When hexagonal MnCoGe (P63/mmc) (-1.5% uniaxial strain along [11-20]) is calculated with r2SCAN, the length of lattice vector c is 5.338 Å, the mass density is 8.160 g/cm³, the mean nearest-neighbour distance is 2.445 Å, the shortest Co–neighbor distance in the first coordination shell is 2.332 Å, the maximum first-shell Co–neighbour separation r_max is 2.718 Å and the average Poisson strain is 0.484 %. In the lab, MnCoGe (hexagonal Ni2In-type, P63/mmc) shows a = 4.087, c = 5.316 Å (X-ray diffraction).